{"formula": "Gd2Cu2Sn", "sg": "Cmmm", "xc": "r²SCAN", "theoretical E_g [eV]": 0.00}
{"formula": "CaCd2Te3", "sg": "Cc", "xc": "r²SCAN+rVV10", "theoretical E_g [eV]": 1.91}
{"formula": "FeTa2O6", "sg": "P4_2/mnm", "xc": "HSE06", "theoretical E_g [eV]": 2.49}
{"formula": "CaIn2O4", "sg": "Fd-3m", "lab value": "CaIn2O4 (orthorhombic, Pnma): band gap 3.88 eV (powder, diffuse reflectance)", "xc": "HSE06", "theoretical E_g [eV]": 3.56}
{"formula": "InGeTe", "sg": "P3m1", "xc": "r²SCAN+rVV10", "theoretical E_g [eV]": 0.00}
{"formula": "CuHg2GaSe4", "sg": "I-4", "xc": "r²SCAN+rVV10", "theoretical E_g [eV]": 0.00}
{"formula": "Tl2BiSbTe4", "sg": "P2/m", "xc": "HSE06", "theoretical E_g [eV]": 0.46}
{"formula": "MgCdZn2Te4", "sg": "I-42m", "xc": "HSEsol", "theoretical E_g [eV]": 2.16}
{"formula": "Sr6CaSn(BO3)6", "sg": "R-3", "xc": "HSE06", "theoretical E_g [eV]": 5.88}
{"formula": "MgCN2", "sg": "R-3m", "xc": "HSE06", "theoretical E_g [eV]": 5.09}
{"formula": "KRuF6", "sg": "R-3m", "xc": "HSE06", "theoretical E_g [eV]": 3.91}
{"formula": "Zr4Pd2O", "sg": "Fd-3m", "lab value": "band gap 0 eV (a metal, no gap)", "xc": "r²SCAN", "theoretical E_g [eV]": 0.00}
{"formula": "KLaTa2O7", "sg": "Amm2", "xc": "HSE06", "theoretical E_g [eV]": 3.82}
{"formula": "Ba3Ti3O6(BO3)2", "sg": "P-62m", "xc": "G0W0 with spin-orbit coupling", "theoretical E_g [eV]": 4.13}
{"formula": "BeCdSi2As4", "sg": "I-4", "xc": "DD-RSH-CAM with spin-orbit coupling", "theoretical E_g [eV]": 1.69}
{"formula": "TlGaO2", "sg": "Ima2", "xc": "r²SCANh", "theoretical E_g [eV]": 3.36}
{"formula": "Cs2GeTe4", "sg": "Pnma", "xc": "HSE06+D3", "theoretical E_g [eV]": 0.96}
{"formula": "full-Heusler Sr2AuBi", "xc": "HSE06", "theoretical E_g [eV]": 0.65}
{"formula": "La3Cu2Sn2", "sg": "Immm", "xc": "r²SCAN+rVV10", "theoretical E_g [eV]": 0.00}
{"formula": "OsGa3", "sg": "P42/mnm", "xc": "DD-r²SCANH with spin-orbit coupling", "theoretical E_g [eV]": 1.14}
{"formula": "Bi6TeO12", "sg": "R-3", "xc": "DD-r²SCANH with spin-orbit coupling", "theoretical E_g [eV]": 3.77}
{"formula": "calcium-ferrite-type CaGa2O4", "sg": "Pnma", "xc": "HSEsol", "theoretical E_g [eV]": 5.28}
{"formula": "chalcopyrite MgGeP2", "lab value": "MgGeP2 (sphalerite, F-43m): band gap 2.0 eV", "xc": "HSE06", "theoretical E_g [eV]": 2.07}
{"formula": "RaCu2O2", "sg": "I4_1/amd", "xc": "HSE06", "theoretical E_g [eV]": 2.60}